Calculated properties

1. GeO4Zn3 (space group Cm), at 4 GPa: PBE+D3 (remark: doubtful: the gap is so narrow that the bands may be crossed or inverted) calculated smallest direct gap 1.706 eV
2. Bi2GeSeTe3 (space group Imm2): GGA-PBE (remark: doubtful: the gap is so narrow that the bands may be crossed or inverted) calculated smallest direct gap 0.097 eV
3. Al2InO6Y (space group R32): HSE06@PBE calculated smallest direct gap 3.951 eV
4. CdHgMgSe3 (space group P3m1): PBEsol+D3(BJ) calculated smallest direct gap 0.264 eV
5. InSbSeTe2, nanosheet: RPBE calculated smallest direct gap 0.734 eV
6. cesium tetrachloromercurate (space group P21), +1.6% biaxial strain in the (010) plane, other dimensions held: LDA calculated smallest direct gap 2.736 eV
7. lead metastannate (space group P4mm), on the lattice of PbTiO3: r²SCAN calculated smallest direct gap 3.355 eV [measured: unstrained PbSnO3 (Fd-3m): band gap 2.8 eV (powder, UV-vis diffuse reflectance)]
8. GaN2Sc (space group R-3m): WC calculated smallest direct gap 2.850 eV
9. RuSe2 (space group Pa-3): GW (G₀W₀@PBE) (remark: doubtful: the gap is so narrow that the bands may be crossed or inverted) calculated smallest direct gap 0.334 eV
10. Ca2MgO6Zn3 (space group R3), -1% biaxial strain in the (0001) plane: HSE06@PBE calculated smallest direct gap 3.376 eV
11. AgF2Li (space group Pmn21): PBE+D3(BJ) calculated smallest direct gap 1.661 eV
12. ZnGeO3 (space group Ibam): PBE0@PBE calculated smallest direct gap 4.962 eV
13. CdF4Zn (space group Cmmm), -3% uniaxial strain along [100]: GW (G₀W₀@PBE) calculated smallest direct gap 6.149 eV
14. HfSiO4 (space group P-421m), at 10 GPa: GGA-PBEsol calculated smallest direct gap 3.027 eV
15. ScGaAl2O6 (space group R3): HSE calculated smallest direct gap 6.545 eV
16. GeSi3 (space group P3m1): PBE0@PBE calculated smallest direct gap 1.780 eV
17. AlGa5Se6, nanosheet, -0.75% biaxial strain in its plane: HSE06@PBE calculated smallest direct gap 2.988 eV
18. LiInO2 (space group P-6m2): GGA-PBEsol calculated smallest direct gap 1.041 eV
19. AlB3N2P2 (space group Pmm2): HSE06@PBE calculated smallest direct gap 2.059 eV
20. GaN (space group P-6m2): r²SCAN calculated smallest direct gap 2.292 eV [measured: GaN (wurtzite, P63mc): band gap 3.42 eV (300 K)]
21. Cu2O2Sr (space group I41/amd): GGA-PBEsol calculated smallest direct gap 1.763 eV [measured: band gap 3.3 eV (tetragonal, direct)]
22. zinc indium selenide (space group Aem2): HSE06@PBE calculated smallest direct gap 1.746 eV [measured: ZnIn2Se4 (alloy, I-42m): smallest direct gap 1.82 eV]
23. KTaO3 (space group Pm-3m), -3% uniaxial strain along [111]: r²SCAN calculated smallest direct gap 3.088 eV [measured: unstrained KTaO3 (Pm-3m): smallest direct gap 4.35 eV (single crystal, spectroscopic ellipsometry)]
24. S9SeSn4Ti (space group P3m1): r²SCAN calculated smallest direct gap 0.539 eV